DFT results

Experimentally, RbScO2 (P63/mmc) at ambient pressure has a volume of 14.63 Å³/atom (diffraction). DFT (PBEsol) gives hexagonal RbScO₂ (space group P6₃/mmc) (4.5 GPa) a cell volume per atom of 14 A^3/atom. SevenNet-l3i5 (machine-learned potential) predicts that monoclinic YSc₂AlN₄ (space group Pm) has a cell volume per atom of 14 A^3/atom. Experimentally, unstrained NiFe (P4/mmm) has a volume of 11.49 Å³/atom (diffraction). MACE-MPA-0 (machine-learned potential) predicts that L10 NiFe (space group P4/mmm) (-1.5% uniaxial strain along [100]) has a cell volume per atom of 11 A^3/atom. DFT (r2SCAN) predicts that monoclinic Ta₂NbC₂ (space group C2/c) has a cell volume per atom of 13 A^3/atom. DFT (PBEsol) predicts that monoclinic Hg₃S₂Se (space group C2/c) has a cell volume per atom of 25 A^3/atom. When NaNO2 (Imm2) at ambient pressure is measured, the volume is 13.00 Å³/atom (30 K, diffraction). PBEsol+D3 gives NaNO2 (space group Imm2) (at 2.5 GPa) a cell volume per atom of 12 A^3/atom. SCAN+rVV10 gives Hf2Co (space group I4/mcm) a cell volume per atom of 17 A^3/atom. CHGNet 0.3.0+D3(BJ) (machine-learned potential) gives Ca2CdTeO6 (space group R3) a cell volume per atom of 13 A^3/atom.